1. zinc silicate-II: a hybrid's calculation of manganese's light (HSE06 ΔSCF on r2SCAN+U's structure, scaled to measurement) Mn²⁺ emission energy 2.31 eV
2. GdIn7Se20 (P1, #1): r2SCAN+rVV10 mean atomic volume 28.5 Å3/atom